First-principles data

Q: What does DFT (r2SCAN) give for BeNa2O2 (No. 12)?
A: The bulk modulus K is 45 GPa.

Task: estimate the DFT (r2SCAN) result for FeGeRh (No. 189).
Answer: bulk modulus K 176 GPa

Q: What does r²SCAN+rVV10 give for wurtzite HgSe (No. 186)?
A: The bulk modulus K is 53 GPa.
In the lab, HgSe (F-43m) shows a bulk modulus of 50 GPa.

Q: What does DFT (r2SCAN) give for L10 CrPt (P4/mmm)?
A: The bulk modulus K is 197 GPa.

Q: What does r²SCAN+U give for CuMo2F8 (P2/m)?
A: The bulk modulus K is 36 GPa.

Task: estimate the r²SCAN+rVV10 result for AlGeSe (No. 186).
Answer: bulk modulus K 37 GPa

Task: estimate the DFT (r2SCAN) result for FeP2Zn (No. 194).
Answer: bulk modulus K 84 GPa

Task: estimate the DFT (r2SCAN) result for H4LaY (No. 141).
Answer: bulk modulus K 73 GPa

Task: estimate the DFT (r2SCAN) result for O4SiV2 (No. 62).
Answer: bulk modulus K 144 GPa

Q: What does r²SCAN+rVV10 give for Ba6Si2OS (R-3)?
A: The bulk modulus K is 35 GPa.

Task: estimate the DFT (r2SCAN) result for Mg19N10S2Si (No. 194).
Answer: bulk modulus K 101 GPa

Task: estimate the r²SCAN+U result for triplite-type FFeLiO4S.
Answer: bulk modulus K 74 GPa